Computed values

compound; symmetry; system; expt.; method; remark; result
Cd3InAlO6; R3m; at 10 GPa; -; PET-OMAD-S (machine-learned potential); -; V/N 13.1 Å^3/atom
LiScBi2O7; C2; -; -; PBE; -; "crystal density 6.293 g/cm3; average nearest-neighbor distance ⟨dNN⟩ 2.037 Å; lattice parameter a 7.299 Å; unit-cell parameter b 7.892 Å; cell parameter along the c axis 5.435 Å; lattice parameter β (conventional cell) 101.3 degrees"
Bi3AlO6; R3; -; -; SevenNet-0 (machine-learned potential); -; "elastic stiffness coefficient c44 23.01 GPa; ν (Hill average) 0.410; longitudinal sound velocity vl (polycrystalline) 3.476 km/s; vt (polycrystal) 1.357 km/s; Debye temperature derived from elastic moduli 188.0 K"
TaCo6Ge6; P6/mmm; uniaxially strained by +2% along [1-100], zero transverse strain; -; PBE; -; "average nearest-neighbor distance ⟨dNN⟩ 2.457 Å; min. Ta–1NN distance 2.597 Å; first-shell Ta bond distance (max.) 3.195 Å"
MoO2Se; P4/mmm; -; -; PBE; -; bulk modulus B0 138 GPa
zinc-blende GaN; F-43m; +3% biaxial strain in the (110) plane; -; Stillinger-Weber (force field); -; "E(ε) − E(0) 24.68 meV per atom; average in-plane stress (σxx + σyy)/2 (tensile > 0) 11.22 GPa"
ordered Cd0.375Mg0.625S; P3m1; -; -; HSE06@PBE; -; calculated min. direct gap 2.768 eV
HfO2; P42/nmc; -3.6% biaxial strain in the (100) plane; -; PBEsol; doubtful; "average nearest-neighbor distance ⟨dNN⟩ 2.061 Å; min. O–1NN distance 2.041 Å; first-shell O bond distance (max.) 2.101 Å"
SnGeSiSe6; P2; -; -; SevenNet-0 (machine-learned potential); -; lowest zone-centre optic mode frequency (negative when imaginary) -40.10 cm^-1
PbSi2Ge3; C2221; -; -; PET-MAD-S 1.6 (machine-learned potential); -; heat of formation 0.13 eV per atom
Si6C5Ge; P3m1; -; -; rev-vdW-DF2; -; "lattice parameter a 3.062 Å; cell parameter along the c axis 18.09 Å; crystal density 3.404 g/cm3; average nearest-neighbor distance ⟨dNN⟩ 1.936 Å; min. C–1NN distance 1.879 Å; first-shell C bond distance (max.) 1.910 Å"
BP; Fmm2; -; -; AM05; doubtful: it includes the strain energy of another functional's geometry; relative energy vs. the wurtzite polymorph 457.9 meV per atom
Ti3NiSi4; Pm; -; -; PBE; -; mean density of states in a window of roughly ±0.2 eV centred on EF 0.486 states/eV per atom
α-Si3N4; P31c; +3% biaxial strain in the (0001) plane, other dimensions held; -; PBE; -; "average nearest-neighbor distance ⟨dNN⟩ 1.769 Å; min. N–1NN distance 1.761 Å; first-shell N bond distance (max.) 1.794 Å"
Fe5Co3Ni2; Cmmm; -; -; MACE-MPA-0 (machine-learned potential); doubtful: it relaxed to a cell whose proportions differ from the given one's by over 8%; V/N 11.7 Å^3/atom
MoPI; P-6m2; -; -; r2SCAN+rVV10; -; "mean density of states in a window of roughly ±0.2 eV centred on EF 0.533 states/eV per atom; spin polarization around the Fermi energy 46.18 %; maximum local spin moment 1.725 Bohr magnetons"
MnGa4; Im-3m; +2.4% (001) biaxial strain; -; r2SCAN; -; V/N 17.9 Å^3/atom
NaFeO2; C2/m; ε_[001] = -2%, uniaxial; -; r2SCAN; doubtful; "E(ε) − E(0) 2.656 meV per atom; uniaxial stress (tension positive) -4.158 GPa"
orthorhombic ZnGeN2; Pna2_1; -; volume = 11.40 Å³/atom (diffraction); PBEsol; -; V/N 11.4 Å^3/atom
ScGe2GaSe5; P3m1; -; -; rVV10; doubtful; mean density of states in a window of roughly ±0.2 eV centred on EF 0.113 states/eV per atom
CaZnPI; R3m; -; -; PET-MAD-S 1.6+D3(BJ) (machine-learned potential); "doubtful: it relaxed to a cell whose proportions differ from the given one's by over 8%; without LO-TO splitting"; top zone-centre optical mode 297 cm^-1
ordered Ga1.5Al0.5NP; Cm; -; -; PET-MAD-S 1.6 (machine-learned potential); -; "Voigt–Reuss–Hill shear modulus 61.27 GPa; Hill Young's modulus EH 155.6 GPa; ν (Hill average) 0.269; Vickers hardness (empirical model) 9.252 GPa; longitudinal sound velocity vl (polycrystalline) 6.677 km/s; vt (polycrystal) 3.752 km/s"
BiSbTe3; R3m; +4.5% shear deformation between [11-20] and [1-100]; -; r2SCAN+D4; -; calculated energy band gap 0.00 eV
WTe2; -; two-dimensional crystal, uniaxially strained by +1.5% along a shortest lattice vector; -; PBEsol; -; "orientationally averaged effective hole mass (harmonic average) 0.409 m_0; E(ε) − E(0) 2.149 meV per atom; in-plane uniaxial stress (+ tensile, − compressive) 1.319 N/m"